Computed values

CuMn3Ag2 (space group Pm)
functional: HISS
density of states N(E) averaged over approximately E_F ± 0.2 eV: 0.280 states/eV per atom
spin polarization around the Fermi energy: 9.61 %
maximum site-projected spin moment: 4.505 μB

Ti3W (space group Immm)
functional: GGA-PBEsol
formation energy from the elements: 0.02 eV per atom

CuSn2Te3 (space group Immm)
functional: r²SCAN
a-axis length: 4.225 Å
cell parameter along the b axis: 6.177 Å
length of lattice vector c: 12.74 Å
D_calc: 6.832 g cm⁻³
average distance from each atom to its closest neighbor: 2.935 Å
shortest Sn–neighbor distance in the first coordination shell: 3.061 Å

Cu2ZnTiTe4 (space group Aem2)
functional: MACE-MPA-0 (machine-learned potential)
bulk modulus B: 42 GPa

B19 TiAu (space group Pmma), +0.75% uniaxial strain along [010]
functional: GGA-PBEsol
average volume per atom: 16.3 Å3/atom
measured: unstrained TiAu (Pm-3m): volume = 17.23 Å³/atom (diffraction)

Sc4ZrN5 (space group I4/m), +0.5% isotropic strain within the (100) plane
functional: GGA-PBEsol
density of states N(E) averaged over approximately E_F ± 0.2 eV: 0.143 states/eV per atom
strain energy per atom: 0.895 meV per atom
mean in-plane stress σ_∥ (positive = tensile): 2.536 GPa

EuAuAg (space group C2/m)
functional: SevenNet-l3i5 (machine-learned potential)
bulk modulus B: 55 GPa

In2Al4PSb5 (space group Cm)
functional: MACE-MPA-0 (machine-learned potential)
bulk modulus B: 50 GPa

Pt2Co4Pd (space group R3m)
functional: MACE-MPA-0 (machine-learned potential)
remark: without LO-TO splitting
highest Γ-point phonon frequency: 233 cm⁻¹

CdSn4S5 (space group I4/mmm)
functional: PET-MAD-S 1.6 (machine-learned potential)
formation energy from the elements: -0.50 eV per atom

Hg2GeSiAs4 (space group Fmm2)
functional: r²SCAN
density of states N(E) averaged over approximately E_F ± 0.4 eV: 0.202 states/eV per atom

Cu2CdSiSe3Te (space group Cm)
functional: MS2
CBM effective mass: 0.10 m_e

In3GaN3Sb (space group P3m1)
functional: r²SCAN+rVV10
density of states N(E) averaged over approximately E_F ± 0.2 eV: 0.179 states/eV per atom

CsPbI3 (space group Cmcm)
functional: r²SCAN
shear modulus (VRH average): 6.47 GPa
polycrystalline Young's modulus (Hill): 16.93 GPa
energy difference ΔE with respect to the Pnma phase: 12.84 meV per atom
Poisson's ratio from the Hill-averaged bulk and shear moduli: 0.308
longitudinal sound velocity v_l (polycrystalline): 2.142 km s⁻¹

Y3ScO6 (space group R-3), under uniaxial strain of +4.5% in the [0001] direction
functional: HSE
a-axis length: 9.291 Å
length of lattice vector c: 11.45 Å
D_calc: 4.745 g cm⁻³
average distance from each atom to its closest neighbor: 2.161 Å
shortest O–neighbor distance in the first coordination shell: 2.121 Å
distance from oxygen to the furthest atom in its first coordination sphere: 2.379 Å

WCrNi (space group Imma), +1% isotropic strain within the (010) plane
functional: PET-MAD-S 1.6 (machine-learned potential)
average volume per atom: 12.5 Å3/atom

Co4PdAl5 (space group P4/mmm)
functional: GGA-PBEsol
D_calc: 6.694 g cm⁻³
average distance from each atom to its closest neighbor: 2.470 Å
a-axis length: 2.809 Å
length of lattice vector c: 15.00 Å
mean first-shell distance ⟨R⟩ for the Co site: 2.552 Å

Y3Ni4Sn4 (space group Immm)
functional: GGA-PBEsol
Debye temperature from elastic constants: 308.5 K

Sc2TiO5 (space group Cmcm)
functional: r²SCAN
harmonic mean of the directional hole effective masses: 1.418 m_e

V2PdCuS4 (space group P312)
functional: r²SCAN
formation energy from the elements: -0.81 eV per atom

Li8SnPbO8 (space group Amm2)
functional: HSE
a-axis length: 6.438 Å
cell parameter along the b axis: 8.216 Å
length of lattice vector c: 7.265 Å
D_calc: 4.403 g cm⁻³
average distance from each atom to its closest neighbor: 1.949 Å

MnCdNi2 (space group I4/mmm)
functional: GGA-PBEsol
bulk modulus B: 155 GPa

Re3Pt12Co (space group P4/mmm)
functional: PET-OMat-S (machine-learned potential)
lowest optical-branch frequency at the BZ center (negative for an imaginary mode): 44.70 cm⁻¹

In6PSb5 (space group Pmmm)
functional: DFT-LDA
density of states N(E) averaged over approximately E_F ± 0.4 eV: 0.547 states/eV per atom

TiTaGaC (space group P-3m1)
functional: RPA@r²SCAN
formation energy from the elements: -0.71 eV per atom

CeSi2 (space group I4_1/amd), in the PuSi2 lattice
functional: HSE
calculated E_gap: 0.00 eV
measured: unstrained CeSi2 (I41/amd): band gap = 0 eV (a metal, no gap)

Fe2Pd5Ni2Si (space group P4/mmm)
functional: r²SCAN
density of states N(E) averaged over approximately E_F ± 0.2 eV: 0.887 states/eV per atom
spin polarization around the Fermi energy: -68.33 %
maximum site-projected spin moment: 3.181 μB

CuYS2 (space group P-4m2)
functional: r²SCANh
calculated direct gap E_g,dir: 2.706 eV
median optical transition energy: 6.195 eV

CrNiAl2 (space group P4/mmm)
functional: MS0
magnetic moment per atom: 0.60 Bohr magnetons per atom

HfSiO4 (space group P-4m2)
functional: r²SCAN
D_calc: 7.417 g cm⁻³
average distance from each atom to its closest neighbor: 1.859 Å
a-axis length: 3.295 Å
length of lattice vector c: 5.581 Å
mean Si-site bond distance (CN = 4): 1.794 Å
measured: HfSiO4 (hafnon, I41/amd): density = 6.97 g/cm³ (calculated from X-ray cell, synthetic)

Nb3TeI7 (space group P3m1), -0.8% uniaxial strain along [11-20]
functional: r²SCAN+D3(BJ)
strain energy per atom: 0.584 meV per atom
uniaxial stress (tension positive): -0.671 GPa

Al2SeSCl2 (space group Pm)
functional: rev-vdW-DF2
bulk modulus B: 26 GPa